1. Ga₂InScO₆ (R3), under biaxial strain of +2.4% in the (0001) plane: PBEsol calculated bandgap 2.43 eV
2. CuCrO2 (C2/m), at 20 GPa: RPBE maximum site-projected spin moment 2.450 μB [experiment: CuCrO2 (R-3m) at ambient pressure: ordered moment = 2.8 μB (single crystal, for Cr, 5 K, neutron diffraction)]